Computed values

1. Ru8CuAl7 in I4/mmm, +1.5% biaxial strain in the (001) plane, other dimensions held: PET-OMat-S (machine-learned potential) energy relative to the unstrained cell 7.874 meV/atom, mean in-plane stress, positive in tension 6.033 GPa
2. Zr3GeO8 in R-3m: SevenNet-0 (machine-learned potential) (remark: without LO-TO splitting) top optical phonon 577 cm-1
3. CoS2 in Pa-3: PBEsol lattice constant a 5.397 Å, density 5.199 g/cm³, mean distance to the nearest neighbour 2.206 Å, shortest distance from Co to its first shell of neighbours 2.252 Å, longest distance from Co to its first shell of neighbours 2.252 Å; vs observed: a = 5.529 Å (pyrite, powder X-ray diffraction), density = 4.82 g/cm³ (cattierite, natural mineral, minor Ni and Fe)
4. Ga6Te3Se2S, two-dimensional crystal: PBE+D3(BJ) (remark: doubtful) ionization energy 4.52 eV
5. Ir3Ni5Ge2Si6 in Pm, -1% biaxial strain in the (001) plane: PBE longest distance from Ni to its first shell of neighbours 3.009 Å, strain normal to the (001) plane 1.097 %
6. klockmannite CuSe in P63/mmc, -1.6% biaxial strain in the (0001) plane: PBEsol density of states within about 0.4 eV of the Fermi level 0.299 states/eV per atom, energy relative to the unstrained cell 7.109 meV/atom, mean in-plane stress, positive in tension -3.623 GPa
7. LiSr3SbO6 in R-3c: SevenNet-l3i5 (machine-learned potential) elastic constant C44 39.62 GPa, Poisson's ratio (Hill average) 0.279, longitudinal speed of sound in a polycrystal 5.433 km/s, transverse speed of sound in a polycrystal 3.008 km/s, elastic Debye temperature 408.6 K
8. Zr2Ti2CN3 in R-3m, -0.75% biaxial strain in the (0001) plane: WC calculated band gap 0.00 eV